Computed values

formula & space group & system & method & remark & result & experimental value \\
\hline
BaSb$_2$SnZn & Cmc2$_1$ & - & PBEsol & doubtful: the k-mesh, or the interpolation on it, may be too coarse & cell length a 4.762 angstrom; cell parameter along the b axis 17.41 angstrom; c-axis lattice parameter 7.247 angstrom & - \\
As$_2$Cd & I4$_1$22 & -0.8% [110] uniaxial strain & r2SCAN & without LO-TO splitting & maximum zone-center phonon frequency (no LO-TO splitting) 256 cm-1 & - \\
BGaP$_2$ & P-4m2 & - & PET-OMAD-S (machine-learned potential) & - & formation energy per atom -0.22 eV/atom & - \\
RhIn & R-3m & - & PBEsol & - & cell volume per atom 16.2 Å3/atom & RhIn (Pm-3m): volume = 16.32 Å³/atom (diffraction) \\
MgV2Te4 & C2/m & - & HSE06 & doubtful: the gap is so narrow that the bands may be crossed or inverted & theoretical VBM–CBM gap 0.13 eV & - \\
Co$_3$FeMn$_2$Si$_6$ & C2/m & - & r2SCAN & - & near-Fermi-level density of states (DOS, window half-width ≈ 0.4 eV) 0.415 states/eV per atom; isotropic shear modulus μ (Hill approximation) 108.1 GPa; Hill-averaged Young's modulus 284.5 GPa; frequency of the highest optical mode at Γ in the computed cell 421.1 cm-1; Voigt-Reuss-Hill Poisson ratio ν$_{VRH}$ 0.315; longitudinal acoustic velocity (polycrystalline average) 7.642 km/s & - \\
Al$_3$As$_5$GaIn & R3m & - & PBEsol & - & cell volume per atom 23.8 Å3/atom & - \\
As$_3$GaIn$_4$Sb$_2$ & R3m & - & PBEsol & - & lowest zone-center optical phonon frequency (negative if imaginary) 26.48 cm-1 & - \\
pyrite-type SiAs2 & Pa-3 & - & rSCAN & - & near-Fermi-level density of states (DOS, window half-width ≈ 0.4 eV) 0.151 states/eV per atom & - \\
La5P4As & Immm & - & MS0 & - & cell volume per atom 28.2 Å3/atom & - \\
Ni$_2$V$_3$ & I4/mmm & +1% [001] uniaxial strain & HSE06 & - & theoretical VBM–CBM gap 0.00 eV & - \\
GeSiTa$_2$V$_2$ & P4mm & - & r2SCAN & without LO-TO splitting & maximum zone-center phonon frequency (no LO-TO splitting) 424 cm-1 & - \\
MgPd2Al & Fm-3m & - & PET-OMAD-S (machine-learned potential) & - & bulk modulus B$_0$ 127 GPa & - \\
AuLaO$_2$ & R-3m & ε$_{biax}$ = +1% in the (0001) plane & HSE06 & without LO-TO splitting & maximum zone-center phonon frequency (no LO-TO splitting) 639 cm-1 & - \\
MnPtZr & P4/nmm & - & PBEsol & not the ground state & formation energy per atom -0.32 eV/atom & - \\
Ag$_3$CaZn$_2$ & Cmmm & - & LDA & - & cell volume per atom 17.9 Å3/atom & - \\
BaBi$_2$O$_4$ & C2/m & at 4.5 GPa & r2SCAN+D3(BJ) & - & cell length a 18.94 angstrom; cell parameter along the b axis 4.362 angstrom; c-axis lattice parameter 5.794 angstrom; theoretical density 8.594 g/cc; average nearest-neighbor distance 2.140 angstrom; minimum distance from Bi to its nearest neighbors 2.013 angstrom & - \\
CrMn2Ga & Fm-3m & +2.4% biaxial strain in the (001) plane & LDA & - & magnetic moment per atom 0.93 Bohr magnetons per atom & - \\
Cl$_6$Rb$_2$Zr & R-3 & - & vdW-DF-cx & - & lowest zone-center optical phonon frequency (negative if imaginary) 39.23 cm-1 & - \\
BaGa$_3$Pd & I4mm & - & PBEsol & - & bulk modulus B$_0$ 67 GPa & - \\
Be$_4$CdS$_2$Se$_3$ & Imm2 & +1.5% [010] uniaxial strain & LDA & - & theoretical VBM–CBM gap 1.93 eV & - \\
HfN$_3$Y$_2$ & I4/mmm & - & HISS & - & cell volume per atom 13.3 Å3/atom & - \\
As$_2$Bi$_4$Se$_3$ & P-3m1 & -1% [1-100] uniaxial strain & rVV10 & without LO-TO splitting & maximum zone-center phonon frequency (no LO-TO splitting) 165 cm-1 & - \\
Ca$_2$O$_6$PtTi & I4/m & - & r2SCAN0 & - & theoretical VBM–CBM gap 3.63 eV & - \\